Computed values

Pt2Ni2Ga3Al3 in Pm
functional: SevenNet-l3i5 (machine-learned potential)
Voigt–Reuss–Hill shear modulus: 37.57 GPa
Young's modulus (Voigt–Reuss–Hill average): 103.0 GPa

YScAlN3 in P3m1
functional: r²SCAN
Voigt–Reuss–Hill shear modulus: 121.6 GPa
Young's modulus (Voigt–Reuss–Hill average): 304.5 GPa
elastic tensor component C11: 374.6 GPa
elastic tensor component C12: 136.8 GPa
elastic tensor component C13: 93.49 GPa

ZnSiO3 in R32
functional: GGA-PBEsol
Voigt–Reuss–Hill shear modulus: 87.25 GPa
Young's modulus (Voigt–Reuss–Hill average): 232.5 GPa
elastic tensor component C11: 366.7 GPa
elastic tensor component C12: 219.2 GPa
elastic tensor component C13: 119.1 GPa

HfV in #187
functional: PET-OMat-S (machine-learned potential)
Voigt–Reuss–Hill shear modulus: 7.85 GPa
Young's modulus (Voigt–Reuss–Hill average): 23.00 GPa
elastic tensor component C11: 114.3 GPa
elastic tensor component C12: 113.2 GPa
elastic tensor component C13: 92.17 GPa
elastic tensor component C33: 182.5 GPa

NiO (nickel oxide) in #166
functional: PET-OMat-S (machine-learned potential)
Voigt–Reuss–Hill shear modulus: 89.84 GPa
Young's modulus (Voigt–Reuss–Hill average): 230.6 GPa
elastic tensor component C11: 292.4 GPa
elastic tensor component C12: 114.4 GPa
elastic tensor component C13: 126.0 GPa
elastic tensor component C33: 281.5 GPa
lab value: shear modulus 90.77 GPa (298 K, Voigt-Reuss-Hill average of measured pseudocubic elastic constants), Young's modulus 231.9 GPa (single crystal, 298 K, Voigt-Reuss-Hill average of measured pseudocubic elastic constants)

zinc-blende BP in F-43m
functional: MACE-MPA-0 (machine-learned potential)
Voigt–Reuss–Hill shear modulus: 94.78 GPa
Young's modulus (Voigt–Reuss–Hill average): 234.7 GPa
elastic tensor component C11: 213.5 GPa
elastic tensor component C12: 117.4 GPa
elastic tensor component C44: 149.1 GPa
Poisson's ratio νH in the Hill approximation: 0.238
lab value: shear modulus 136 GPa, Young's modulus 324 GPa, C11 354 GPa (single crystal, picosecond interferometry at room temperature), C12 83 GPa (single crystal, picosecond interferometry at room temperature), C44 160 GPa (293 K), Poisson's ratio 0.19

AuPd2NiSi4 in #6
functional: MACE-MPA-0 (machine-learned potential)
Voigt–Reuss–Hill shear modulus: 47.96 GPa
Young's modulus (Voigt–Reuss–Hill average): 128.8 GPa

SrEuAl8 in #65
functional: PET-OMat-S (machine-learned potential)
Voigt–Reuss–Hill shear modulus: 25.19 GPa
Young's modulus (Voigt–Reuss–Hill average): 65.74 GPa

LaGaSc2O6 in #146
functional: GGA-PBE
Voigt–Reuss–Hill shear modulus: 63.80 GPa
Young's modulus (Voigt–Reuss–Hill average): 167.3 GPa
elastic tensor component C11: 270.8 GPa
elastic tensor component C12: 133.7 GPa
elastic tensor component C13: 85.90 GPa

ordered InSb0.25As0.75 in #215
functional: GGA-PBE
Voigt–Reuss–Hill shear modulus: 22.76 GPa
Young's modulus (Voigt–Reuss–Hill average): 58.68 GPa
elastic tensor component C11: 66.99 GPa
elastic tensor component C12: 36.00 GPa
elastic tensor component C44: 29.46 GPa
Poisson's ratio νH in the Hill approximation: 0.289

ordered ZnSn0.5Ge0.5O3 in #146
functional: MACE-MPA-0 (machine-learned potential)
Voigt–Reuss–Hill shear modulus: 40.52 GPa
Young's modulus (Voigt–Reuss–Hill average): 111.4 GPa
elastic tensor component C11: 282.5 GPa
elastic tensor component C12: 135.5 GPa
elastic tensor component C13: 78.36 GPa
elastic tensor component C33: 214.7 GPa

Al2NP in #156
functional: GGA-PBEsol
Voigt–Reuss–Hill shear modulus: 55.54 GPa
Young's modulus (Voigt–Reuss–Hill average): 143.8 GPa
elastic tensor component C11: 185.4 GPa
elastic tensor component C12: 81.74 GPa
elastic tensor component C13: 67.30 GPa
elastic tensor component C33: 255.0 GPa